Calculated properties

LDA predicts that a CdHgMgTe3(010) slab in Cm (slab thickness = 6.9 Å) has a calculated band gap of 1.44 eV.

HSE06 gives a Cr2O8ScY(100) slab in I-4m2 (slab thickness = 10.4 Å) (remark: doubtful: the run may have ended in a false, metastable or unconverged electronic or spin state) a calculated band gap of 0.00 eV.

HSEsol predicts that IrSiTe in P2_1/c has a calculated band gap of 1.59 eV.

HSE06 gives an AuFe2Pd8(110) slab in C2/m (slab thickness = 11.2 Å) a calculated band gap of 0.00 eV.

GAM gives the (010) surface of HfNbTi2C4 in Cm (7.8 Å film) a calculated band gap of 0.00 eV.

HISS predicts that a slab model of the (100) surface of InSc2Zr (t_film ≈ 13 Å, surface ∥ parent {110}_tet, Ti replacing the outermost Sc) has a calculated band gap of 0.00 eV.

rMS-RPBEl predicts that a CrIr(100) slab in Pmma (slab thickness = 12.5 Å) has a calculated band gap of 0.00 eV.

r²SCAN+rVV10 gives a two-dimensional (2D) nanosheet of Cl4NaOTa in C2/m (2-layer stack) (remark: doubtful: the cells may differ in a second way, such as a distortion that only some of them made, so their differences needn't come from the stated change) a calculated band gap of 3.47 eV.

TPSS predicts that In3GaP4 in Pm-3m has a calculated band gap of 0.00 eV. In experiments on In0.75Ga0.25P (P63mc), the band gap is 1.6 eV (nanostructure, 10 K, photoluminescence assigned to band-to-band emission).

PBEsol gives an As2LaZn(100) slab in P4/nmm (slab thickness = 6.1 Å) a calculated band gap of 0.00 eV.

HSE06 predicts that AgAl2FeRh4 in P4/mmm has a calculated band gap of 0.00 eV.

HISS gives Bi2LaSb2 in Cmcm a calculated band gap of 0.00 eV.

rev-vdW-DF2 predicts that As3Se4 in R-3m has a calculated band gap of 0.00 eV.

HSE06 predicts that an ordered Rb0.5K0.5ZnP(11-20) slab in P-3m1 (slab thickness = 8.1 Å) has a calculated band gap of 2.00 eV.

HSE06 predicts that a slab model of the (101) surface of ordered Ta2Ge0.5Si0.5 (~8 Å thick, outermost Ge replaced by Ti) has a calculated band gap of 0.00 eV.

HSE03 gives AlP3Si in Pnma a calculated band gap of 0.69 eV.